Simulation summary

At the LAK level, PbZn7O8 in P3m1, No. 156 shows a reciprocal of the direction-averaged inverse hole effective mass of 2.709 m0. According to PBEsol, CuMnO2 in P-1 (+2% uniaxial strain along [100]) has a reciprocal of the direction-averaged inverse hole effective mass of 1.675 m0, a maximum atom-resolved spin moment of 3.488 μB, a strain energy Es of 2.376 meV/atom and a uniaxial tensile stress (negative in compression) of 3.574 GPa. Experiment gives unstrained CuMnO2 (triclinic, magnetically ordered, P-1) an ordered moment of 3.05 μB (powder, for Mn, earlier neutron diffraction). According to MS2, wurtzite AlN in P63mc (+3% shear strain between [1-100] and [11-20]) (remark: doubtful: the result may have an error that comes from the set-up or the analysis) has a reciprocal of the direction-averaged inverse hole effective mass of 0.688 m0. At the r2SCAN level, PbSrBiSbO6 in F-43m shows a reciprocal of the direction-averaged inverse hole effective mass of 0.631 m0. According to r2SCAN+D3(BJ), AuScO2 in R-3m has a reciprocal of the direction-averaged inverse hole effective mass of 0.393 m0. According to PBEsol, TlInF6 in R-3 (on the lattice of TlGaF6) (remark: doubtful) has a reciprocal of the direction-averaged inverse hole effective mass of 1.950 m0. According to r2SCAN, Cu2HfS2Se in C2/m, No. 12 has a reciprocal of the direction-averaged inverse hole effective mass of 0.498 m0. According to r2SCAN+D3(BJ), C4H5N3O2 in P1 (-2% uniaxial strain along [010]) (remark: doubtful: it relaxed to a cell whose proportions differ from the given one's by over 8%) has a reciprocal of the direction-averaged inverse hole effective mass of 1.796 m0, a strain energy Es of 0.461 meV/atom and a uniaxial tensile stress (negative in compression) of -0.867 GPa. According to WC, BaSr2MgTe4 in P2/m, No. 10 has a reciprocal of the direction-averaged inverse hole effective mass of 0.295 m0. At the r2SCAN level, BeZn2Se2Te in P3m1, No. 156 (+2.25% biaxial strain parallel to (10-10), zero out-of-plane strain) shows a reciprocal of the direction-averaged inverse hole effective mass of 0.333 m0, a strain energy Es of 10.16 meV/atom and an average in-plane stress (tensile positive) of 3.104 GPa. At the LAK level, Ga2Al3BAs6 in Cm, No. 8 (+2.4% biaxial strain parallel to (010), zero out-of-plane strain) shows a reciprocal of the direction-averaged inverse hole effective mass of 0.208 m0. According to PBEsol, Cs2NaNF6 in Fm-3m, No. 225 (remark: doubtful) has a reciprocal of the direction-averaged inverse hole effective mass of 6.976 m0. At the r2SCAN+rVV10 level, C5H9Br4Hg2NO2 in P1, No. 1 (remark: doubtful) shows a reciprocal of the direction-averaged inverse hole effective mass of 2.031 m0. At the r2SCAN level, ordered Mg0.5Hg0.5GeP2 in I-4, No. 82 (under uniaxial strain of +1.2% in the [001] direction) shows a reciprocal of the direction-averaged inverse hole effective mass of 0.296 m0, a median optical transition energy of 3.946 eV, a strain energy Es of 0.559 meV/atom and a uniaxial tensile stress (negative in compression) of 0.728 GPa. According to LDA, BaCuSeF in P4/nmm, No. 129 has a reciprocal of the direction-averaged inverse hole effective mass of 0.613 m0. According to r2SCAN, Cd3Mg3S2Te4 in Pm, No. 6 has a reciprocal of the direction-averaged inverse hole effective mass of 0.398 m0.